Task: estimate the MACE-MPA-0 (machine-learned potential) result for hexagonal InAgLa6 (P-6m2).
Answer: B0 35 GPa

Q: What does AM05 give for wurtzite AlSb (P63mc)?
A: The B0 is 52 GPa.
As measured, AlSb (zincblende, F-43m) has a bulk modulus of 58.2 GPa.

Q: What does DFT-LDA give for rhombohedral ordered PbTe0.5S0.5 (R-3m)?
A: The B0 is 56 GPa.

Q: What does PET-MAD-S 1.6 (machine-learned potential) give for In4GaAlP6 (P3m1)?
A: The B0 is 69 GPa.

Task: estimate the rev-vdW-DF2 result for HfSSe (P-3m1).
Answer: B0 36 GPa

Task: estimate the DFT (PBEsol) result for hcp copper (P63/mmc).
Answer: B0 165 GPa
As measured, Cu (Fm-3m) has a bulk modulus of 137 GPa.

Q: What does CHGNet 0.3.0 (machine-learned potential) give for cubic yttrium phosphide (Fm-3m)?
A: The B0 is 89 GPa.

Q: What does EAM (force field) give for hexagonal PdCo3 (P-6m2)?
A: The B0 is 178 GPa.

Q: What does BKS (force field) give for low quartz (silica)?
A: The B0 is 41 GPa.
Measurements on SiO2 (P3121) find a bulk modulus of 37 GPa (quartz, adiabatic).

Q: What does DFT (PBEsol) give for Al3Sn (C2/m)?
A: The B0 is 66 GPa.

Q: What does PBE+D3(BJ) give for trigonal GaSbCl3I3 (P3)?
A: The B0 is 11 GPa.

Task: estimate the DFT (PBEsol) result for cubic potassium bismuthide.
Answer: B0 13 GPa

Q: What does MACE-MPA-0 (machine-learned potential) give for rhombohedral SnCd2GeO6 (R3)?
A: The B0 is 153 GPa.

Task: estimate the r2SCAN meta-GGA result for W (Im-3m).
Answer: B0 321 GPa
In experiments on W (Im-3m), the bulk modulus is 311 GPa (bcc, single crystal, 300 K, adiabatic).

Task: estimate the DFT-LDA result for 2H-molybdenum ditelluride (P63/mmc) (external pressure of 1 GPa).
Answer: B0 53 GPa
Experimentally, MoTe2 (P63/mmc) at ambient pressure has a bulk modulus of 39.41 GPa (powder, synchrotron X-ray diffraction in a diamond anvil cell).

Task: estimate the DFT (PBEsol) result for NaSb (P4/mmm).
Answer: B0 37 GPa